{"formula": "trigonal Ba₃Se₂Te", "sg": "P3̄m1", "xc": "r2SCAN", "remark": "without LO-TO splitting", "highest Γ-point phonon frequency [cm^-1]": 149}
{"formula": "tetragonal germanium disulfide (GeS₂)", "sg": "I4̄2d", "case": "uniaxial [110] strain of -1.2%", "xc": "r2SCAN", "remark": "without LO-TO splitting", "highest Γ-point phonon frequency [cm^-1]": 404}
{"formula": "tetragonal CuSrO₂", "case": "+2.25% [110]/[001] shear strain", "xc": "PET-OMAD-S (machine-learned potential)", "remark": "without LO-TO splitting", "highest Γ-point phonon frequency [cm^-1]": 509, "observed": "unstrained CuSrO2 (Cmcm): highest zone-centre phonon 580 cm⁻¹ (single crystal, polarized far-infrared reflectivity fit)"}
{"formula": "HfPtSi", "sg": "F-43m", "case": "at 5 GPa", "xc": "PBEsol", "remark": "without LO-TO splitting", "highest Γ-point phonon frequency [cm^-1]": 278}